Simulation summary

chalcopyrite AlAgSe2, -3% equibiaxial strain in (100)
functional: GGA-PBE
V/N: 24.7 Å³/atom
experimental value: unstrained AlAgSe2 (I-42d): volume 23.83 Å³/atom (diffraction)

W2CsSe6 (space group Fd-3m)
functional: AM05
remark: doubtful: it includes the strain energy of another functional's geometry
heat of formation: -0.20 eV/atom

soda niter (NaNO3), pressure: 8 GPa
functional: PET-OMat-S (machine-learned potential)
remark: without LO-TO splitting
highest-frequency Γ mode without LO–TO splitting: 1428 cm⁻¹
experimental value: NaNO3 (R-3c): highest zone-centre phonon 1384 cm⁻¹ (powder, film, micro-Raman)

Cr2Ca2BO7 (space group P-421m)
functional: r²SCAN
magnetic moment per atom: 0.42 Bohr magnetons per atom

GeSSe (space group P3m1)
functional: r2SCAN+D3(BJ)
calculated minimum vertical band gap: 1.086 eV

wurtzite AlN (space group P63mc), +1% uniaxial strain along [0001]
functional: GGA-PBEsol
calculated minimum vertical band gap: 4.121 eV
experimental value: unstrained AlN (2H, P63mc): band gap 6.2 eV (300 K)

Sn3TiS4Se4 (space group C2/m), ε_[001] = +1.2%, uniaxial
functional: PET-OMat-S (machine-learned potential)
V/N: 25.3 Å³/atom

MgAg2VF7 (space group Imma)
functional: PBE+U
heat of formation: -2.68 eV/atom

ZnPbTe2 (space group R3m)
functional: GGA-PBE
remark: without LO-TO splitting
highest-frequency Γ mode without LO–TO splitting: 164 cm⁻¹

Ga3In2SbAs4 (space group R3m)
functional: SevenNet-l3i5+D3(BJ) (machine-learned potential)
minimum optical phonon frequency ω_min at the Γ point (imaginary modes negative): 27.37 cm⁻¹

W2SSe3, sheet
functional: r²SCAN
remark: doubtful
ionization potential: 5.60 eV

V2Nb3Ta3N8 (space group P3m1), -0.8% equibiaxial strain in (0001)
functional: GGA-PBEsol
lattice constant a: 2.866 angstrom
unit cell dimension c: 22.50 angstrom
calculated density: 10.74 g/cc
average nearest-neighbor distance: 2.158 angstrom
minimum first-shell distance around N: 2.095 angstrom
longest N–X distance (X = first-shell neighbor): 2.201 angstrom

NiZr2 (space group I4/mcm)
functional: PET-OMAD-S (machine-learned potential)
V/N: 17.7 Å³/atom
experimental value: volume 18.47 Å³/atom (diffraction)

Sn2Mo2SSe7 (space group P3m1)
functional: PBE+D3(BJ)
V/N: 21.8 Å³/atom

stishovite (SiO2) (space group P42/mnm), -3.6% uniaxial strain along [110], other dimensions held
functional: GGA-PBEsol
total energy per atom referenced to zero strain: 22.80 meV atom⁻¹
applied uniaxial stress (σ > 0 for tension): -26.49 GPa

Y2CuO4 (space group I4/mmm)
functional: GGA-PBEsol
electronic density of states near the Fermi level (within about 0.2 eV): 0.097 states/eV per atom

baddeleyite-type TiO2 (space group P21/c)
functional: GGA-PBEsol
calculated density: 4.635 g/cc
average nearest-neighbor distance: 1.909 angstrom
lattice constant a: 4.780 angstrom
cell parameter along the b axis: 4.861 angstrom
unit cell dimension c: 5.002 angstrom
∠(a, c) of the conventional cell: 100.1 degrees
experimental value: density 4.72 g/cm³ (akaogiite)

GeSiO4 (space group Cmmm), ε_[100] = +1%, uniaxial
functional: rigid-ion Morse (force field)
total energy per atom referenced to zero strain: 0.944 meV atom⁻¹
applied uniaxial stress (σ > 0 for tension): 3.333 GPa

Ti3NbC2Si2 (space group Pmm2), +1% (010) biaxial strain, out-of-plane dimension fixed
functional: GGA-PBEsol
calculated band gap: 0.00 eV

Co12NbTi3 (space group Cmmm)
functional: PET-OMat-S (machine-learned potential)
VRH shear modulus G: 92.54 GPa
polycrystalline Young's modulus (Hill): 238.2 GPa
Voigt-Reuss-Hill Poisson ratio ν_VRH: 0.287
polycrystalline longitudinal sound velocity: 6.055 km s⁻¹
S-wave velocity of the polycrystalline material: 3.310 km s⁻¹
elastic Debye temperature θD: 485.5 K

AlGaNAs (space group P3m1)
functional: GGA-PBEsol
calculated density: 4.653 g/cc
average nearest-neighbor distance: 2.100 angstrom
lattice constant a: 3.579 angstrom
unit cell dimension c: 11.94 angstrom
mean bond length between the As site and its 4 nearest neighbours: 2.369 angstrom

Ga2TeSe, sheet
functional: GGA-PBEsol
remark: doubtful
ionization potential: 5.43 eV

SnSi11 (space group C2)
functional: LDA
direction-averaged hole mass mh (harmonic mean): 0.214 m_e

TaYO4 (space group P-4m2)
functional: GGA-PBEsol
remark: without LO-TO splitting
highest-frequency Γ mode without LO–TO splitting: 664 cm⁻¹
experimental value: TaYO4 (C2/c): highest zone-centre phonon 825 cm⁻¹ (powder, Raman at room temperature)